When Sb2S3 (Pnma) is measured, the volume is 24.41 Å³/atom (diffraction). PBE+D3(BJ) predicts that Sb2S3 in C2/m, no. 12 has a volume of 23.8 Å³ per atom.

PBE gives Fe replacing Cu (Fe_Cu) in CuCr2Se4 in I41/amd, no. 141 (1 in 4) a density of states within about 0.4 eV of the Fermi level of 0.408 states/eV per atom, a spin polarisation near the Fermi level of 33.65 %, a net spin moment of the cell of 25.31 μB and a largest spin moment on one atom of 2.977 μB.

HSE06@PBE predicts that the (010) surface of Ge3SSeTe in Cm (4.0 Å film) has an electron affinity of 3.68 eV.

vdW-DF predicts that the (11-20) surface plane of AlZr in P-6m2, no. 187 (9.2 Å film) (remark: doubtful: it includes the strain energy of another functional's geometry) has a surface energy of 1.23 J/m².